Compound, Symmetry, Case, Functional, Result, measured
Au3InSb, P2/m, -3% uniaxial strain along [001], PBEsol, DOS near EF (about ±0.2 eV) 0.358 states/eV per atom; uniaxial stress (tension positive) -1.699 GPa, -
tetragonal Cs2Ag2TiTe4, P42/mcm, -, PBEsol, V/N 34.2 Å³/atom, -
B11 TiAg, -, uniaxial strain ε = +0.75% along [100], TPSS, DOS near EF (about ±0.2 eV) 0.443 states/eV per atom; average Fermi velocity 4.168 10⁵ m/s; elastic strain energy 0.446 meV per atom; uniaxial stress (tension positive) 1.196 GPa, -
tetragonal RbAgO, I4/mmm, initial space group I-4m2, HSE06@PBE, theoretical band gap Eg 2.98 eV, -
rhombohedral BiSbSe2Te, R3m, -, LDA, theoretical band gap Eg 0.22 eV, "BiSbSe2Te (tetradymite solid solution, R-3m): band gap 0.3 eV (77 K, scanning tunneling spectroscopy)"
hexagonal ordered Sn0.5Si0.5O2, P-6m2, -, PBE, average electron effective mass 0.53 m0, -
tetragonal Ni2NCl, P-4m2, -, PBEsol, elastic stiffness c13 99.48 GPa; elastic stiffness c33 257.7 GPa; elastic stiffness c44 12.64 GPa; Voigt-Reuss-Hill Poisson ratio ν_VRH 0.386; vL (polycrystal) 5.093 km s⁻¹; polycrystalline shear wave velocity 2.197 km s⁻¹, -
monoclinic HfSSe, P21/m, "uniaxial strain ∥ [001]: +1.6%, transverse dimensions constant", SevenNet-l3i5+D3(BJ) (machine-learned potential), frequency of the lowest Γ-point optical mode (negative values denote imaginary frequencies) 56.27 1/cm, -
Ba4Mn3F14, P-62m, -, PBE+U, lattice parameter a 7.198 Å; c 7.720 Å, -
La4SbP3, Pm-3m, -, PBE, enthalpy of formation -1.44 eV/atom, -
cubic CdSe, F-43m, cell parameters taken from CdS, GW (G0W0@PBE), theoretical direct band gap 1.606 eV, "unstrained CdSe (sphalerite, F-43m): band gap 1.7 eV (300 K, direct)"
trigonal Pb4SiC3, P3m1, at p = 6 GPa, rev-vdW-DF2, DOS near EF (about ±0.2 eV) 0.300 states/eV per atom, -